According to PET-OMAD-S (machine-learned potential), Mg₄SnGeSi₂N₈ in #1 has a Hill-averaged shear modulus GH of 83.88 GPa, an isotropic Young's modulus in the Voigt–Reuss–Hill (VRH) scheme of 212.7 GPa, a frequency of the highest optical mode at Γ in the computed cell of 836.9 cm^-1 and a ΔH_mix relative to Mg₂GeSiN₄ (Pc) and Mg₂SnSiN₄ (Pc) of 8.008 meV per atom.
At the PW91 level, a (001)-oriented surface of PtSn₄ in #68 (d_slab = 9.6 Å) shows a work function φ of 4.4 eV. As measured, PtSn4 (orthorhombic PtSn4, Ccce) has a work function of 4.7 eV (film, (010) face, photoemission secondary electron cut-off).
At the revPBE level, a thin film exposing the (110) face of GaSb (thickness: approx. 9 Å) shows a CBM depth below vacuum of 3.8 eV.
According to DFT (r2SCAN), In substituting for Si in Hf3Si3N8 in R3 (1 in 6) has a total magnetization of the cell of 1 Bohr magnetons and a highest spin magnetic moment among all atomic sites of 0.441 Bohr magnetons.